Computed values

r²SCAN+rVV10 predicts that Bi3Te3BrCl2 (space group P63cm) has a formation energy per atom of -0.66 eV/atom. r2SCAN meta-GGA gives InIr3LaNp (space group P-3m1) a crystallographic density D_x of 14.88 g/cm³, a cohesive energy of the solid of 5.97 eV/atom and a density of states at the Fermi energy of 0.534 per eV per atom. r2SCAN meta-GGA predicts that As2Be2Mg (space group P-3m1) has a K_0 of 82 GPa. r2SCAN meta-GGA gives MnPd3Si4Y2 (space group P-4m2) a net magnetization of 0.00 μB per atom. r²SCAN+rVV10 gives Be3HCl5 (space group C2/m) a crystallographic density D_x of 1.83 g/cm³, a formation energy with respect to competing phases of 32 meV per atom and a cohesive energy of the solid of 3.69 eV/atom. Measurements on PbSnO3 (phase not stated) find a density of 8.1 g/cm³. r2SCAN meta-GGA predicts that PbSnO3 (space group P-31m) has a crystallographic density D_x of 5.24 g/cm³, a formation energy with respect to competing phases of 32 meV per atom and a cohesive energy of the solid of 4.53 eV/atom. HSE06 hybrid DFT gives Dy4O9Ra3 (space group R32) (remark: 4f levels left out) a theoretical bandgap of 4.36 eV. r2SCAN meta-GGA predicts that Fe5Na2O8 (space group P1) has a largest local moment of 3.48 Bohr magnetons, a magnetic polarization J of 0.23 T and an energy advantage of parallel spin alignment over the best alternative arrangement of -367 meV per magnetic atom. Measurements on Cl9Mo2Rb3 (P63/mmc) find a volume of 27.00 Å³/atom (diffraction). r²SCAN+rVV10 gives Cl9Mo2Rb3 (space group R3m) a cell volume per atom of 26.3 Å³ per atom. HSE06 hybrid DFT predicts that LiSbF6 (space group R-3) has a formation energy per atom of -2.63 eV/atom. r²SCAN+rVV10 predicts that HBr2 (space group C2/m) has a cell volume per atom of 24.7 Å³ per atom. r2SCAN meta-GGA gives Be4Ni2Zr (space group P4_2/mnm) a cell volume per atom of 10.8 Å³ per atom.